How well do first-principles methods describe YV2Al20 (Fd-3m)?

Debye temperature
- calculated, DFT-r2SCAN: 576 K
- measured: 420 K (cubic CeCr2Al20 type, ceramic, calorimetric, heat capacity)
- measured: 516 K (CeCr2Al20-type cubic, ceramic, calorimetric, heat capacity)

Volume
- calculated, DFT-r2SCAN: 16.22 Å³/atom
- measured: 16.70 Å³/atom (diffraction)

Band gap
- calculated, DFT-r2SCAN: 0.00 eV
- measured: 0 eV (a metal, no gap)